{"formula": "Pt2Sn", "sg": "I4/mmm", "xc": "DFT-r2SCAN", "volume [Å³/atom]": 19.3}
{"formula": "bismuth orthoniobate (BiNbO4)", "sg": "Pnna", "measured": "BiNbO4 (P-1): band gap = 3.36 eV (powder, diffuse reflectance); BiNbO4 (phase not stated): density = 7.297 g/cm³ (from XRD lattice parameters)", "xc": "DFT-HSE06", "theoretical least direct gap [eV]": 4.53, "density [g/cm³]": 7.24, "energy above competing phases [meV/atom]": -37}
{"formula": "PdCu4", "sg": "Cmmm", "xc": "DFT-r2SCAN", "density [g/cm³]": 9.83, "energy above competing phases [meV/atom]": 1, "cohesive energy [eV/atom]": 4.02, "states at Fermi level [per eV per atom]": 0.29}
{"formula": "La3ZnO", "sg": "Cmcm", "case": "(010) face", "xc": "DFT-r2SCAN", "work function [eV]": 2.87}
{"formula": "ZnIn2SnP4", "sg": "I-4", "xc": "r2SCAN+rVV10", "magnetic moment [μB/atom]": 0.00}
{"formula": "YTaRu2", "sg": "Fm-3m", "xc": "DFT-r2SCAN", "formation energy [eV/atom]": -0.37}
{"formula": "Zr4NbC5", "sg": "C2/m", "xc": "DFT-r2SCAN", "density [g/cm³]": 6.80, "energy above competing phases [meV/atom]": 1, "cohesive energy [eV/atom]": 7.67, "states at Fermi level [per eV per atom]": 0.20}
{"formula": "double perovskite Sr2CaReO6", "xc": "DFT-r2SCAN", "density [g/cm³]": 6.01, "energy above competing phases [meV/atom]": -19, "cohesive energy [eV/atom]": 5.78, "states at Fermi level [per eV per atom]": 0.12}